DFT results

sodium lanthanum gold phosphide (NaLaAuP) (space group F-43m)
functional: HSEsol
theoretical E_g: 0.6 eV

Nb2VMo (space group P4/mmm)
functional: DFT (PBEsol)
cell volume per atom: 16 Å³ per atom

Ge2HfO4 (space group P42/mbc)
functional: DFT (PBEsol)
bulk modulus B: 67 GPa

Sr2OBrI (space group C2/m)
functional: SevenNet-l3i5 (machine-learned potential)
formation energy per atom: -2.4 eV atom⁻¹

intermetallic TaMn2 (space group I4/mmm)
functional: vdW-DF-cx
min. optical phonon freq. at Γ (imag. as negative): 91.75 cm⁻¹

Sr2NaNSe (space group P4/mmm)
functional: LMBJ
electron effective mass m*: 0.50 mₑ

MgRuGa (space group Pmmm)
functional: vdW-DF-C09
D(E) averaged from about 0.2 eV below to about 0.2 eV above E_F: 0.596 states/eV per atom
Fermi velocity averaged over the Fermi surface: 4.499 10⁵ m/s
Hill-averaged shear modulus G_H: 52.28 GPa
VRH-averaged elastic modulus E: 134.8 GPa
ν_VRH: 0.289
polycrystalline P-wave velocity: 5.444 km/s

intermetallic MgZrIrAl (space group F-43m)
functional: TM
formation energy per atom: -0.6 eV atom⁻¹

hafnium cobalt palladium germanide (Hf2CoPdGe2) (space group P3m1)
functional: DFT-LDA
formation energy per atom: -0.8 eV atom⁻¹

GaB2NSb2 (space group P3m1)
functional: r2SCAN meta-GGA
formation energy per atom: 0.1 eV atom⁻¹

rubidium magnesium antimonide (RbMg4Sb3) (space group P4/mmm), at 8 GPa
functional: WC
cell volume per atom: 25 Å³ per atom

ruthenium aluminum germanide (Ru2Al2Ge) (space group P-3m1)
functional: MACE-MPA-0 (machine-learned potential)
C44: 75.35 GPa
ν_VRH: 0.307
polycrystalline P-wave velocity: 5.928 km/s
aggregate shear-wave velocity V_S: 3.129 km/s
elastic Debye temperature θ_D: 414.8 K

CaPbSe2 (space group R-3m)
functional: rMGGAC
theoretical E_g: 2.2 eV

ZnBaOSe (space group P3m1)
functional: HISS+SOC
remark: without LO-TO splitting
highest phonon wavenumber at q = 0 (without LO–TO splitting): 547 cm⁻¹

intermetallic Pt2InZn (space group Pmmm)
functional: SCAN
formation energy per atom: -0.5 eV atom⁻¹

intermetallic CoCu4 (space group C2/m)
functional: DFT (PBEsol)
cell volume per atom: 11 Å³ per atom

TaAu5 (space group Cmmm)
functional: r2SCAN+rVV10
D(E) averaged from about 0.2 eV below to about 0.2 eV above E_F: 0.661 states/eV per atom

Pb2MgSSe2 (space group P3m1)
functional: WC
formation energy per atom: -0.9 eV atom⁻¹

SnBrI3 (space group P21)
functional: DFT-LDA
cell volume per atom: 41 Å³ per atom

ordered Zr0.5Ti0.5O2 (space group C2), ε_biax = +3% in the (001) plane
functional: rigid-ion Morse (force field)
remark: doubtful
cell volume per atom: 13 Å³ per atom

Cs2KLa3Te6 (space group C2/m)
functional: r2SCAN+D3(BJ)
cell volume per atom: 42 Å³ per atom

cesium sodium sulfide (CsNaS) (space group P-6m2)
functional: DFT (PBEsol)
remark: without LO-TO splitting
highest phonon wavenumber at q = 0 (without LO–TO splitting): 247 cm⁻¹

MgSiO3 post-perovskite (space group Cmcm)
functional: DFT (PBEsol)
remark: without LO-TO splitting
highest phonon wavenumber at q = 0 (without LO–TO splitting): 803 cm⁻¹
observed: MgSiO3 (R-3): highest zone-centre phonon 802 cm⁻¹ (powder, 293 K, Raman spectroscopy)

intermetallic ZnAgIn (space group P4/nmm)
functional: DFT (PBEsol)
ρλ product along [001]: 14.93 10⁻¹⁶ Ω m²